Simulation summary

NaAlAsH in P6_3mc, +2% uniaxial strain along [11-20], other dimensions held by PET-OMAD-S (machine-learned potential) → strain energy 2.090 meV/atom, applied uniaxial stress (σ > 0 for tension) 1.800 GPa
Al2PBi in I-42d by r2SCAN → hole eff. mass (directional harmonic avg.) 0.253 m_0
ordered AlP0.4Sb0.2As0.4 in C2 by rMGGAC → hole eff. mass (directional harmonic avg.) 0.431 m_0
Lu3InC2F4 in Cm by PET-MAD-S 1.6 (machine-learned potential) → Voigt–Reuss–Hill shear modulus 53.54 GPa, E_Hill 132.9 GPa, νH 0.241, longitudinal sound velocity vl (polycrystalline) 4.204 km s⁻¹, polycrystalline shear wave velocity 2.455 km s⁻¹, elastic-constant Debye temperature TD 337.7 K
zincblende MgS by r2SCAN → volume per atom 22.7 A^3/atom [measured: MgS (Fm-3m): volume 17.61 Å³/atom (diffraction)]
Ca3GeN3 in R-3 by r2SCAN → formation energy -0.99 eV atom⁻¹
SbPSSe2 in Cm by MS1 (remark: doubtful) → hole eff. mass (directional harmonic avg.) 0.437 m_0
ordered Rb0.5K1.5N2F in Cm by PBEsol → volume per atom 18.8 A^3/atom
ScGaSe2Te in Imm2 by PBEsol → volume per atom 25.3 A^3/atom
RbAlC2O6 in R-3 by PBEsol → Voigt–Reuss–Hill shear modulus 35.04 GPa, E_Hill 89.06 GPa, elastic constant C11 180.8 GPa, elastic constant C12 32.56 GPa, elastic constant C13 39.38 GPa
Zr2Sn in P6_3/mmc by PET-OMat-S (machine-learned potential) → volume per atom 22.3 A^3/atom
BaSiCl5F in I4mm by r2SCAN → theoretical density 2.311 g cm⁻³, average nearest-neighbor distance ⟨dNN⟩ 2.127 Å, lattice parameter a 7.378 Å, unit cell dimension c 9.549 Å, average distance from Cl to the nearest atom 2.218 Å